{"compound": "orthorhombic Sc₂Cu₂Zn", "space_group": "Immm", "method": "DFT-r2SCAN", "density of states within about 0.2 eV of the Fermi energy [states/eV per atom]": 0.756, "Drude plasma energy ħω_p averaged over directions [eV]": 4.188, "bulk resistivity × MFP, directional mean [10⁻¹⁶ Ω m²]": 11.44}
{"compound": "tetragonal V₂CuSi", "space_group": "P4/mmm", "method": "LDA (VWN)", "remark": "doubtful", "Fermi velocity averaged over the Fermi surface [10⁵ m/s]": 3.635}
{"compound": "monoclinic Mg₂CdZnSeS₃", "space_group": "Cm", "method": "PBEsol+D3", "remark": "doubtful: it includes the strain energy of another functional's geometry", "alloy formation enthalpy from the I-42m parent compounds Mg₂CdZnSe₄ and Mg₂CdZnS₄ [meV/atom]": 3.444}
{"compound": "tetragonal Ru₄Zn₂AlGe", "space_group": "P4/mmm", "method": "DFT-r2SCAN", "phonon contribution to the basal-plane electrical resistivity at 300 K [μΩ-cm]": 13.12, "e-ph resistivity at 300 K (I ∥ c) [μΩ-cm]": 15.44, "total EPC strength λ": 0.496, "300 K electron mean free path [nm]": 4.432}
{"compound": "tetragonal In₂AlGaS₄", "space_group": "I-42m", "method": "BEEF-vdW", "calculated E_g (direct) [eV]": 0.461}
{"compound": "tetragonal CuTl₂PSe₂", "space_group": "I-4m2", "method": "DFT-PBEsol", "atomic volume [Å3/atom]": 25.8}
{"compound": "cubic RuPdP", "space_group": "F-43m", "method": "MS0", "density of states within about 0.2 eV of the Fermi energy [states/eV per atom]": 0.354, "Fermi velocity averaged over the Fermi surface [10⁵ m/s]": 7.985}
{"compound": "hexagonal MoAs", "space_group": "P-6m2", "method": "DFT-PBEsol", "ρ(300 K) [μΩ-cm]": 13.5}
{"compound": "tetragonal WCuAl₄", "space_group": "I4/mmm", "method": "DFT-PBEsol", "density of states within about 0.2 eV of the Fermi energy [states/eV per atom]": 0.149, "G_VRH [GPa]": 73.39, "Young's modulus E in the Hill approximation [GPa]": 181.8, "C11 [GPa]": 160.2, "C12 [GPa]": 97.76, "C13 [GPa]": 63.51}
{"compound": "rhombohedral MgSnBr₆", "space_group": "R-3", "method": "PET-MAD-S 1.6 (machine-learned potential)", "atomic volume [Å3/atom]": 28.7}
{"compound": "LaCoNiGa5", "space_group": "Imm2", "method": "WC", "density of states within about 0.4 eV of the Fermi energy [states/eV per atom]": 0.426}
{"compound": "Cd2PtO4", "space_group": "Pbam", "method": "DFT-PBEsol", "S-wave velocity of the polycrystalline material [km s⁻¹]": 2.321, "Debye temperature (elastic) [K]": 338.1}
{"compound": "In4GaAsSb4", "space_group": "R3m", "method": "DFT-HSE06", "density of states within about 0.2 eV of the Fermi energy [states/eV per atom]": 0.025}
{"compound": "tetragonal Mg₂CdZn₂S₅", "space_group": "I-4m2", "system": "+3% (001) biaxial strain, out-of-plane dimension fixed", "method": "DD-RSH-CAM", "calculated E_g (direct) [eV]": 3.868}
{"compound": "Ta3W2Ru", "space_group": "P4/mmm", "method": "optB88-vdW", "formation energy [eV/atom]": -0.23}
{"compound": "Ni2Sn3", "space_group": "P-3m1", "method": "DFT-HSE06", "remark": "without LO-TO splitting", "highest Γ-point phonon frequency [cm^-1]": 174}
{"compound": "cubic KCdIrH₆", "space_group": "F-43m", "method": "revTPSS", "formation energy [eV/atom]": -0.03}
{"compound": "Na2SrGeI6", "space_group": "R3", "method": "DFT-r2SCAN", "atomic volume [Å3/atom]": 39.6}
{"compound": "trigonal GaBP₂", "space_group": "P3m1", "system": "under biaxial strain of -1.5% in the (0001) plane", "method": "DFT-HSE06", "calculated E_g (direct) [eV]": 1.316, "strain energy per atom [meV/atom]": 6.061, "avg. in-plane stress (+ = tension) [GPa]": -4.226}
{"compound": "hexagonal Ti₅AlC₂", "space_group": "P-6m2", "system": "keeping the Zr₅AlC₂ lattice", "method": "DFT-HSE06", "density of states within about 0.2 eV of the Fermi energy [states/eV per atom]": 0.432}
{"compound": "orthorhombic AuF₂", "space_group": "Cmce", "system": "uniaxially strained by +2% along [001]", "method": "HSE06+D3(BJ)", "calculated band-gap energy [eV]": 0.00}
{"compound": "dreyerite (BiVO₄)", "method": "DFT (LDA)", "atomic volume [Å3/atom]": 13.9, "experimental value": "volume 14.63 Å³/atom (diffraction)"}
{"compound": "orthorhombic In₂Ga₂AsSb₃", "space_group": "Pmm2", "system": "under biaxial strain of +2% in the (100) plane", "method": "SevenNet-0 (machine-learned potential)", "strain energy per atom [meV/atom]": 4.669, "avg. in-plane stress (+ = tension) [GPa]": 1.193}
{"compound": "monoclinic Pd₃CuAg₂O₆", "space_group": "P2/m", "method": "PBEsol+U", "density of states within about 0.4 eV of the Fermi energy [states/eV per atom]": 0.430}